Calculations on ScRh₂Pt (space group P4/mmm) with r²SCAN+rVV10 yield a volume per atom of 14.9 A^3/atom.

Calculations on SnS2 (space group I-42d) with r2SCAN yield a volume per atom of 28.8 A^3/atom.

Calculations on La₂ZrTaGe₂ (space group Immm) with PET-OMat-S (machine-learned potential) yield a volume per atom of 24.7 A^3/atom.

Calculations on LaLuSbBi (space group Cm) with r2SCAN yield a volume per atom of 32.4 A^3/atom.

Experimentally, GaN (P63mc) has a volume of 11.52 Å³/atom (diffraction). Calculations on GaN (space group P4₂/mnm) with PBEsol yield a volume per atom of 11.9 A^3/atom.

With r²SCAN+D3(BJ), we obtain for ordered Hf₀.₅Ti₀.₅SnC₂ (space group P3m1) a volume per atom of 15.2 A^3/atom.

With HSE06, we obtain for Sr2LaNbO6 (space group Fm-3m) a volume per atom of 15.8 A^3/atom.

With AM05, we obtain for ordered Ba₀.₅Ca₀.₅ZnSn (space group P-3m1) (remark: doubtful: it relaxed to a cell whose proportions differ from the given one's by over 8%) a volume per atom of 26.5 A^3/atom.

With r2SCAN, we obtain for CsAgAsCl₆ (space group C2) (-0.5% uniaxial deformation along [001]) a volume per atom of 33.8 A^3/atom.

With TPSS, we obtain for K₂MgC₂O₆ (space group R-3m) a volume per atom of 12.6 A^3/atom.

With AM05, we obtain for TiNb (space group Fd-3m) a volume per atom of 17.1 A^3/atom.

With SevenNet-l3i5 (machine-learned potential), we obtain for YCo₂BSi (space group I4mm) a volume per atom of 13.2 A^3/atom.

With PET-MAD-S 1.6 (machine-learned potential), we obtain for Ta₂Nb₂CN (space group P3m1) (-2% (0001) biaxial strain) a volume per atom of 13.4 A^3/atom.

Calculations on Rh4CuAl5 (space group P-6m2) with r2SCAN yield a volume per atom of 13.9 A^3/atom.

With r2SCAN, we obtain for Ni₂CuAl₃ (space group Cmmm) (at 20 gigapascals) a volume per atom of 10.9 A^3/atom.

Calculations on HfWNbC₃ (space group I4mm) with LDA yield a volume per atom of 11.0 A^3/atom.

Calculations on Ti4NiPd (space group P4/mmm) with r2SCAN yield a volume per atom of 15.2 A^3/atom.

Calculations on Li4HgN2 (space group R-3m) with r2SCAN yield a volume per atom of 11.0 A^3/atom.

With LDA, we obtain for ordered InAs₀.₂Sb₀.₈ (space group R3m) a volume per atom of 32.5 A^3/atom.

As measured, WN (P-6m2) has a volume of 10.23 Å³/atom (diffraction). Calculations on WN (space group Pnma) with r2SCAN yield a volume per atom of 10.2 A^3/atom.

Calculations on Ni5Cd (space group P4/mmm) with PBEsol yield a volume per atom of 11.7 A^3/atom.

Calculations on ordered PbS₀.₆Se₀.₄ (space group R-3m) with CAM-B3LYP yield a volume per atom of 28.5 A^3/atom.

With mBEEF, we obtain for AuTaF₆ (space group P4₂/mcm) a volume per atom of 15.7 A^3/atom.

With MACE-MPA-0 (machine-learned potential), we obtain for Ti3In2Al (space group P4/mmm) a volume per atom of 18.1 A^3/atom.

When unstrained Si (Fd-3m) is measured, the volume is 20.02 Å³/atom (298 K, diffraction). Calculations on hexagonal diamond Si (space group P63/mmc) (+2% biaxial strain in the (11-20) plane) with PBEsol yield a volume per atom of 20.7 A^3/atom.

With HSE06, we obtain for YNaSTe (space group R3m) a volume per atom of 27.8 A^3/atom.

With r²SCAN+rVV10+SOC, we obtain for ZnWS₄ (space group P2/c) a volume per atom of 20.6 A^3/atom.

With HSE06, we obtain for Ta2NbCN2 (space group Imm2) a volume per atom of 11.5 A^3/atom.

Calculations on Cu₂CdSnSTe₃ (space group Cm) with MACE-MPA-0 (machine-learned potential) yield a volume per atom of 28.6 A^3/atom.

With optB86b-vdW, we obtain for HfTaB₄ (space group Immm) a volume per atom of 9.5 A^3/atom.

With r2SCAN, we obtain for PbSc₂RuO₆ (space group R3) a volume per atom of 12.7 A^3/atom.

Calculations on ZnAlSbTe (space group R3m) with PBEsol yield a volume per atom of 28.6 A^3/atom.